GGA-PBEsol run on CdZnSn2O6 [R3], +1.12% shear strain between [1-100] and [0001] finished: calculated smallest direct gap = 1.350 eV
PBE+D3 run on Si2GeSb4 [P21/m] (remark: doubtful: it includes the strain energy of another functional's geometry) finished: formation energy = 0.39 eV per atom
AM05 run on CrFeTe2 [P-3m1] finished: magnetic moment per atom = 1.00 μB/atom
PET-MAD-S 1.6 (machine-learned potential) run on ScTaP2 [P63/mmc] finished: min. optical phonon freq. at Γ (imag. as negative) = 75.59 cm^-1
GGA-PBEsol run on elpasolite cesium lithium lanthanum chloride, +2.25% shear strain between [001] and [110] finished: static ε_r = 11.4
GGA-PBE run on TaVS5 [I4mm] finished: formation energy = -0.42 eV per atom
r²SCAN run on HfTiO4 [I-4m2], at 5 GPa finished: calculated energy band gap = 2.70 eV [measured: HfTiO4 (orthorhombic, Pbcn): optical gap = 3.42 eV (film, annealed, indirect allowed transition, XPS Hf:Ti 0.38:0.62, optical absorption)]
GGA-PBEsol run on Ba2TiRuO6 [P4/mmm], -3% biaxial strain in the (001) plane (remark: doubtful) finished: ΔE vs. the undeformed cell = 29.38 meV atom⁻¹
GGA-PBE run on LiAgGa2S4 [I-42m] finished: m_h* (harmonic average over directions) = 0.865 m₀
r²SCAN run on TaRuRhCo [Pmmm] (remark: doubtful: it includes the strain energy of another functional's geometry) finished: formation energy = -0.28 eV per atom
LDA run on AuPbAlAs2 [Pmmm] finished: V/N = 26.6 Å3/atom
r2SCAN+rVV10 run on LuLaFe4 [F-43m] finished: density of states within about 0.2 eV of the Fermi energy = 0.707 states/eV per atom, electron spin polarization in an energy window around E_F = -77.96 %, highest spin magnetic moment among all atomic sites = 2.431 Bohr magnetons
GGA-PBE run on Mn2AlB2 MAB phase [Cmmm] finished: density of states within about 0.2 eV of the Fermi energy = 0.537 states/eV per atom, electron spin polarization in an energy window around E_F = 15.56 %, highest spin magnetic moment among all atomic sites = 0.298 Bohr magnetons [measured: ordered moment = 0.71 μB (for Mn, 1.6 K, neutron powder diffraction)]
optB88-vdW run on TaC [R3m] finished: density of states within about 0.2 eV of the Fermi energy = 0.357 states/eV per atom, average Fermi velocity = 3.126 10⁵ m/s
PBE+D3(BJ) run on TiPt3SSe7 [Pm], at 1 GPa finished: density of states within about 0.4 eV of the Fermi energy = 0.263 states/eV per atom
Tersoff (force field) run on SiGe [Pmma], -2.4% uniaxial strain along [001] finished: min. optical phonon freq. at Γ (imag. as negative) = 176.3 cm^-1